Computed values

In3PdRh2Mg3 in P-62m; PET-OMat-S (machine-learned potential); formation enthalpy: -0.4 eV per atom
Ga2Ti4VTa in I4/mmm, biaxial ε∥ = -1%, (001) plane; PBEsol; density of states within about 0.2 eV of the Fermi energy: 1.210 states/eV per atom; near-EF spin polarization: -5.16 %; max. atomic spin moment ms: 0.788 μ_B; strain energy: 0.609 meV atom⁻¹; average in-plane normal stress (+ tensile, − compressive): -0.735 GPa
Al3Co2Nb3 in P-62m; r2SCAN; lowest zone-center optical phonon frequency (negative if imaginary): 137.9 cm^-1
ordered InP0.25As0.75 in P-4m2; PET-OMAD-S (machine-learned potential); C44: 35.37 GPa; Poisson's ratio from the Hill-averaged bulk and shear moduli: 0.295; calculated Vickers hardness (empirical relation): 3.985 GPa; longitudinal sound velocity vl (polycrystalline): 4.102 km s⁻¹; speed of sound (shear waves, polycrystal): 2.212 km s⁻¹; Debye temperature from elastic constants: 243.5 K
SnCdO3 in Pnma; HSE06; computed bandgap: 2.6 eV [experimental value: optical gap = 3.0 eV (at an unstated temperature)]
PtPdTi6 in Pm-3; PET-OMat-S (machine-learned potential); atomic volume: 16 Å3/atom
SnIn2 in P63/mmc; r2SCAN; lowest zone-center optical phonon frequency (negative if imaginary): -30.50 cm^-1
NaScSe2 in R3m; HSE06; formation enthalpy: -1.7 eV per atom